{"compound": "MnPt3", "space_group": "P4/mmm, no. 123", "system": "under biaxial strain of +1.6% in the (001) plane", "method": "SevenNet-0 (machine-learned potential)", "cell volume per atom [Å³/atom]": 14.2, "experiment": "unstrained MnPt3 (Pm-3m): volume 14.80 Å³/atom (diffraction)"}
{"compound": "Mn2Ni3AlS8", "space_group": "R-3m, no. 166", "method": "HISS", "cell volume per atom [Å³/atom]": 17.7}